PET-OMAD-S (machine-learned potential) predicts that WPO5 (#62) (under uniaxial strain of +1% in the [010] direction) has an average volume per atom of 14.2 Å³/atom. In experiments on unstrained WPO5 (Pna21), the volume is 13.67 Å³/atom (diffraction).
r2SCAN gives Al2SiGeO7 (#8) an average volume per atom of 10.4 Å³/atom.